Calculated properties

PBE predicts that the hafnium titanium silicide HfTiSi₂ [Pmn2₁, #31] has a V/N of 16 Å3/atom.
LDA gives HfZr4CN4 [R-3m] a V/N of 12 Å3/atom.
r2SCAN gives the hafnium niobium vanadium oxide HfNbV₂O₈ [P2, #3] (spins ferromagnetic) a DOS near E_F (about ±0.4 eV) of 0.324 states/eV per atom, a DOS spin polarization near E_F of 99.98 % and a maximum local spin moment of 1.531 Bohr magnetons.
HSE06 gives the cadmium tin oxide CdSnO₃ [R32, #155] (+3% biaxial strain in the (0001) plane, other dimensions held) a theoretical band gap E_g of 1.8 eV. Experimentally, unstrained CdSnO3 (perovskite) has a band gap of 3.0 eV.
LDA gives SnPbSSe [Amm2, #38] (-2% uniaxial strain along [100]) a theoretical lowest direct band-gap energy E_dir of 0.557 eV.
PBE+D3(BJ) gives the magnesium tin oxide MgSn₅O₆ [P4mm, #99] (-0.8% biaxial strain in the (001) plane) a V/N of 17 Å3/atom.
WC gives the scandium aluminum nitride Sc₅AlN₆ [P6̄m2, #187] a directionally averaged hole effective mass (harmonic mean) of 0.351 m0.
PET-OMat-S (machine-learned potential) gives the lutetium bismuth aluminum oxide LuBiAl₂O₆ [P4/mmm, #123] (at 6 GPa) a V/N of 10 Å3/atom.
PET-OMAD-S (machine-learned potential) predicts that the aluminum indium nitride Al₃InN₄ [Pm3̄m, #221] (at 6 GPa) has a V/N of 9 Å3/atom.
PBEsol gives Al₂ZnS₂Se₂ [Cmm2, #35] a theoretical lowest direct band-gap energy E_dir of 2.193 eV.
r2SCAN predicts that the hafnium zirconium titanium nitride HfZrTiN₃ [P3̄m1, #164] (P-3m1 order with 33% unlike pairs) (remark: doubtful: it includes the strain energy of another functional's geometry) has an energy relative to the P3m1 ordering of 1.043 meV per atom.
PBEsol predicts that the strontium tin oxide SrSnO₃ [Cmcm, #63] has a V/N of 13 Å3/atom. As measured, SrSnO3 (Pnma) has a volume of 13.13 Å³/atom (diffraction).
rev-vdW-DF2 gives Sc₂Ge₂Te₅ [P3m1, #156] (P3m1 order with 29% unlike pairs) a V/N of 28 Å3/atom.
PBE gives the chromium nitride CrN [I4/mmm, #139] (at 10 GPa) a maximum local spin moment of 1.967 Bohr magnetons. In the lab, CrN (phase not stated) at ambient pressure shows an ordered moment of 2.4 μB (for Cr, 77 K).
GW (G₀W₀@PBE) gives the vanadium cobalt silicide VCoSi [F4̄3m, #216] (+3% biaxial strain in the (001) plane, other dimensions held) a theoretical lowest direct band-gap energy E_dir of 1.475 eV.
PET-OMat-S (machine-learned potential) gives the rubidium silver gold sulfide RbAgAu₆S₄ [Cm, #8] a V/N of 28 Å3/atom.
PBEsol gives CuO [P42/mmc] (+2.4% biaxial strain in the (001) plane) a cell parameter a of 2.967 Å, a unit-cell edge length c of 5.011 Å, a mass per unit volume of 5.989 g/cc, a mean NN distance of 1.942 Å, a minimum distance from Cu to its nearest neighbors of 1.942 Å and a maximum first-shell Cu–neighbour separation r_max of 1.942 Å. In the lab, unstrained CuO (monoclinic, C2/c) shows a density of 6.4 g/cm³ (298 K).
SCAN predicts that B₆N₅As [Cm, #8] (remark: doubtful: it includes the strain energy of another functional's geometry) has an E_form of -0.7 eV per atom.
PBEsol predicts that GeSi₃C₃Sn [P3m1, #156] (+3% biaxial strain in the (0001) plane, other dimensions held) has a theoretical band gap E_g of 0.0 eV.
rev-vdW-DF2 gives CdI2-type PtSe₂ (+2.25% shear strain between [1-100] and [0001]) (remark: without LO-TO splitting) a highest phonon wavenumber at q = 0 (without LO–TO splitting) of 220 cm-1.
PBE predicts that SnGe₃O₈ [C2/m, #12] has an electron effective mass of 0.18 m0.
SevenNet-l3i5 (machine-learned potential) gives Ti8C5 [R-3m] a V/N of 12 Å3/atom.
PBE+D3(BJ) predicts that the tungsten molybdenum selenide WMo₃Se₈ [P6̄m2, #187] (+3% shear strain between [0001] and [11-20]) has a minimum optical phonon frequency ω_min at the Γ point (imaginary modes negative) of 15.88 cm-1, an average high-frequency dielectric constant of 14.03 and a direction-averaged n(0) of 3.745.
r2SCAN predicts that the scandium aluminum gallium nitride Sc₂AlGa₂N₅ [R3m, #160] has an electron effective mass of 0.52 m0.